PbZr3O4F6 in Fm-3m, neutral F vacancy, 28-atom cell
functional: GGA-PBEsol
calculated largest gap near EF: 2.193 eV
calculated HOMO-LUMO energy gap ΔEHL: 0.000 eV

triclinic Na2H6SeSO10 in P1, S(i)^0 defect, 40-atom supercell
functional: PBE0+D3(BJ)
calculated largest gap near EF: 4.827 eV
calculated HOMO-LUMO energy gap ΔEHL: 4.827 eV

InAl3PAs3 in Pm, neutral Al-on-P antisite, 32-atom cell
functional: LDA
remark: doubtful: the moment doesn't fit the electron count, so bands are partly filled on this k-mesh
calculated largest gap near EF: 0.836 eV
calculated HOMO-LUMO energy gap ΔEHL: 0.000 eV

trigonal HfSSe in P3m1, P(Se) defect, 1 out of 9
functional: PBE+D3(BJ)
calculated largest gap near EF: 0.452 eV
calculated HOMO-LUMO energy gap ΔEHL: 0.000 eV

trigonal MgZn2Te3 in P3m1, La(Mg) defect, 1 out of 4
functional: HSE06
calculated largest gap near EF: 1.803 eV
calculated HOMO-LUMO energy gap ΔEHL: 0.000 eV

kesterite Cu2ZnGeSe4, Al(Zn) defect, 1 out of 4
functional: GGA-PBEsol
calculated largest gap near EF: 0.219 eV
calculated HOMO-LUMO energy gap ΔEHL: 0.000 eV
measured: undoped Cu2ZnGeSe4 (I-4): band gap 1.38 eV (powder, diffuse reflectance)

tetragonal HfZrSi2O8 in I-4m2
functional: AM05
calculated largest gap near EF: 4.907 eV
calculated HOMO-LUMO energy gap ΔEHL: 4.907 eV

tetragonal LaBiAl2O6 in I-42m, La(Bi)^0 defect, 40-atom supercell
functional: HSE06@PBE
calculated largest gap near EF: 4.619 eV
calculated HOMO-LUMO energy gap ΔEHL: 4.619 eV

orthorhombic GeSiO4 in Cmmm, N(O) defect (next to 2 Ge and 1 Si), 12.5% N-doped, -1% (001) epitaxial strain ({001} in tetragonal indexing)
functional: GGA-PBEsol
calculated largest gap near EF: 2.114 eV
calculated HOMO-LUMO energy gap ΔEHL: 0.000 eV

trigonal Ga2AlN3 in P3m1, O(N) defect (next to 4 Ga), doped with 8.33% oxygen
functional: RPBE
calculated largest gap near EF: 1.644 eV
calculated HOMO-LUMO energy gap ΔEHL: 0.000 eV
measured: Ga2AlN3 (alloy, P63mc): band gap 4.09 eV (film, photoluminescence peak)

orthorhombic SbSBr in Pnma
functional: PBE+D4
calculated largest gap near EF: 1.604 eV
calculated HOMO-LUMO energy gap ΔEHL: 1.604 eV
measured: optical gap 2.2 eV (approximate, light absorption)

monoclinic TiSiN2O in Cc
functional: HSE03
calculated largest gap near EF: 3.543 eV
calculated HOMO-LUMO energy gap ΔEHL: 3.543 eV

3C-SiC, In(Si) defect, 1 out of 27
functional: HSE06
calculated largest gap near EF: 1.661 eV
calculated HOMO-LUMO energy gap ΔEHL: 0.000 eV
largest local magnetic moment (spin contribution): 0.096 Bohr magnetons
measured: undoped SiC (3C, F-43m): band gap 2.4 eV (300 K)

trigonal Ge2Sc2Te5 in P-3m1, Sn(Sc) defect, 1 out of 8
functional: rVV10
calculated largest gap near EF: 0.764 eV
calculated HOMO-LUMO energy gap ΔEHL: 0.000 eV

GeSi2O6 in C2, neutral O vacancy (site 1 of 3), 36-atom cell
functional: HSE06@PBE
calculated largest gap near EF: 6.299 eV
calculated HOMO-LUMO energy gap ΔEHL: 6.299 eV

ScGaO3 in R3c, neutral Sc vacancy, 40-atom cell
functional: GGA-PBE
calculated largest gap near EF: 3.442 eV
calculated HOMO-LUMO energy gap ΔEHL: 0.000 eV

skutterudite IrSb3, Ir(Sb)^0 defect, 32-atom supercell
functional: HSE06
remark: doubtful: the step to a band edge, which was taken from another method's bands, may not hold here
calculated largest gap near EF: 0.690 eV
calculated HOMO-LUMO energy gap ΔEHL: 0.690 eV

Ge3Si2 in Cm, B substituting for Si (next to 3 Ge and 1 Si), 12.5% B
functional: GFN1-xTB (tight binding)
calculated largest gap near EF: 0.216 eV
calculated HOMO-LUMO energy gap ΔEHL: 0.000 eV
measured: Si0.4Ge0.6 (alloy, amorphous): optical gap 1.41 eV (film, hydrogenated alloy)

HfZrGe2O8 in I-4m2
functional: r²SCAN
calculated largest gap near EF: 4.743 eV
calculated HOMO-LUMO energy gap ΔEHL: 4.743 eV

ScGa2AlN4 in P-42m, C substituting for N, 25% C
functional: PBE0
remark: doubtful
calculated largest gap near EF: 2.379 eV

kalsilite (KAlSiO4) in P6_3, N(O) defect (2-fold site), doped with 12.5% nitrogen
functional: HSE03
calculated largest gap near EF: 3.794 eV
calculated HOMO-LUMO energy gap ΔEHL: 0.587 eV
net μ_spin per cell: 1 Bohr magnetons
largest local magnetic moment (spin contribution): 0.579 Bohr magnetons

orthorhombic YInN2 in Cmmm
functional: GGA-PBEsol
calculated largest gap near EF: 0.779 eV
calculated HOMO-LUMO energy gap ΔEHL: 0.779 eV

monoclinic Lu2TaNbO8 in P2, N(O) defect (site 2 of 4), 1 out of 16
functional: GGA-PBE
calculated largest gap near EF: 2.296 eV
calculated HOMO-LUMO energy gap ΔEHL: 0.705 eV

hexagonal InGaSSe in P-6m2, Ga(In)^0 defect, 32-atom supercell
functional: PBE+D3
calculated largest gap near EF: 0.642 eV
calculated HOMO-LUMO energy gap ΔEHL: 0.642 eV